Hg3SbAsS3 (P21/c): calculated and measured properties

Volume: measured: 24.74 Å³/atom (diffraction) | calculated: r2SCAN+rVV10 25.15 Å³/atom